NiO2 (nickel dioxide) (P63mc, No. 186), (0001) in-plane biaxial strain of -0.75% by TASK → computed smallest direct gap 1.708 eV
Zr3Se2 (I4/mmm) by DFT (LDA) → formation energy -1.13 eV per atom
K2PtSe2 (Cmc21, No. 36) by TM → computed band gap 1.17 eV
Lu2RuNi3 (R-3m, No. 166) by PET-OMat-S (machine-learned potential) → shear modulus (Hill average) 53.27 GPa, Young's modulus (Hill average) 141.8 GPa, elastic constant C11 214.3 GPa, elastic constant C12 100.1 GPa, elastic constant C13 99.26 GPa, elastic constant C33 230.5 GPa
K3AlP2 (Ibam) by WC → computed band gap 0.87 eV
Hf3Zr (Pm-3m, No. 221) by DFT-HSE06 → computed band gap 0.00 eV
Cs2PoBr2Cl4 (I4/mmm, No. 139) by rMS-RPBEl → mean electron effective mass 1.12 electron masses
α-Sn (Fd-3m), +1% biaxial strain in the (110) plane by PET-OMat-S (machine-learned potential) → lowest optical phonon at the zone centre (negative if imaginary) 173.6 cm⁻¹
YPd2AlGa2 (P-3m1, No. 164) by DFT-r2SCAN → resistivity times mean free path, ρλ (along c) 15.01 10⁻¹⁶ Ω m²
SC16 GaAs (Pa-3), +3% uniaxial strain along [001], other dimensions held by DFT-r2SCAN (remark: without LO-TO splitting) → highest zone-center phonon frequency 249 cm⁻¹ [lab value: unstrained GaAs (F-43m): highest zone-centre phonon 269 cm⁻¹ (far-infrared ellipsometry)]
CdCN2 (cadmium cyanamide) (C2/m, No. 12) by r²SCAN+rVV10 → volume 13.0 Å³ per atom [lab value: CdCN2 (R-3m): volume 13.10 Å³/atom (diffraction)]
WC-type MoN (P-6m2) by DFT (LDA) → density of states within about 0.2 eV of the Fermi level 0.518 states/eV per atom, mean Fermi velocity 6.543 10⁵ m/s
chalcopyrite CuInS2 (I-42d), +3% biaxial strain in the (001) plane by N12-SX → computed smallest direct gap 1.245 eV, energy relative to the unstrained cell 8.212 meV/atom, mean in-plane stress, positive in tension 2.120 GPa [lab value: unstrained CuInS2 (chalcopyrite, I-42d): band gap 1.5 eV]
In2Al2SbAs3 (P-4m2), +1.5% uniaxial strain along [001] by MACE-MPA-0 (machine-learned potential) → energy relative to the unstrained cell 0.827 meV/atom, uniaxial stress, positive in tension 0.657 GPa
Cs2RbTlCl4 (I4/mmm, No. 139), -1% strain applied along the [001] axis by r²SCAN+D3(BJ)-ATM → computed band gap 4.37 eV
In2Ga2PAs3 (P3m1) by DFT-HSE06 → lattice constant a 4.117 Å, lattice constant c 13.62 Å, density 5.189 g/cm³, mean distance to the nearest neighbour 2.496 Å, shortest distance from As to its first shell of neighbours 2.460 Å, longest distance from As to its first shell of neighbours 2.643 Å